Cs2NaInF6 in Fm-3m was studied in PET-MAD-S 1.6 (machine-learned potential) (remark: without LO-TO splitting), where its highest zone-center phonon frequency equals 473 cm-1.
In5PAs4 in Cm was studied in SevenNet-l3i5 (machine-learned potential) (remark: without LO-TO splitting), where its highest zone-center phonon frequency equals 303 cm-1.
Within GGA-PBEsol, InAsAlN3 in P2_1 (remark: without LO-TO splitting) is found to have a highest zone-center phonon frequency of 789 cm-1.
Ga2PSb in P-4m2 (+3% biaxial strain in the (001) plane) was studied in GGA-PBEsol (remark: without LO-TO splitting), where its highest zone-center phonon frequency equals 304 cm-1.
Within GGA-PBEsol, K4ZnP2 in R-3m (+1% biaxial strain in the (0001) plane) (remark: without LO-TO splitting) is found to have a highest zone-center phonon frequency of 413 cm-1. In experiments on unstrained K4ZnP2 (R-3m), the highest zone-centre phonon is 415 cm⁻¹ (powder, far-infrared absorption).
Within GGA-PBEsol, alpha-CsCl (remark: without LO-TO splitting) is found to have a highest zone-center phonon frequency of 94 cm-1. In the lab, CsCl (Pm-3m) shows a highest zone-centre phonon of 101 cm⁻¹ (film, far-infrared transmission).
Fe3PtCo2 in P4/mmm was studied in PET-OMat-S (machine-learned potential) (remark: without LO-TO splitting), where its highest zone-center phonon frequency equals 260 cm-1.
Within GGA-PBE, Al2O3 in Pnnm (remark: without LO-TO splitting) is found to have a highest zone-center phonon frequency of 1151 cm-1. Experiment gives Al2O3 (corundum, R-3c) a highest zone-centre phonon of 751 cm⁻¹ (ceramic, Raman backscattering).
w-BN in P63mc (+1% uniaxial strain along [1-100]) was studied in DFT-LDA (remark: without LO-TO splitting), where its highest zone-center phonon frequency equals 1128 cm-1. Measurements on unstrained BN (hexagonal, AA' stacking, P63/mmc) find a highest zone-centre phonon of 1366 cm⁻¹ (Raman spectroscopy).
KNbCl6 in F-43m was studied in SevenNet-l3i5+D3(BJ) (machine-learned potential) (remark: without LO-TO splitting), where its highest zone-center phonon frequency equals 360 cm-1.
Within GFN1-xTB (tight binding), wurtzite GaAs (remark: without LO-TO splitting) is found to have a highest zone-center phonon frequency of 216 cm-1. Experimentally, GaAs (P63mc) has a highest zone-centre phonon of 267 cm⁻¹ (nanostructure, Raman scattering at room temperature).
PbSiSe3 in R3m was studied in rev-vdW-DF2 (remark: without LO-TO splitting), where its highest zone-center phonon frequency equals 412 cm-1.
Within GGA-PBE, Sr2ZnN2 in I4/mmm (+2% biaxial strain in the (001) plane) (remark: without LO-TO splitting) is found to have a highest zone-center phonon frequency of 644 cm-1.
Within SevenNet-l3i5 (machine-learned potential), cubic ZrOS (remark: without LO-TO splitting) is found to have a highest zone-center phonon frequency of 538 cm-1.
FePtNi6 in Fm-3m was studied in EAM (force field) (remark: without LO-TO splitting), where its highest zone-center phonon frequency equals 313 cm-1.
Within MACE-MPA-0 (machine-learned potential), FePtNi2 in P2/m (remark: without LO-TO splitting) is found to have a highest zone-center phonon frequency of 258 cm-1.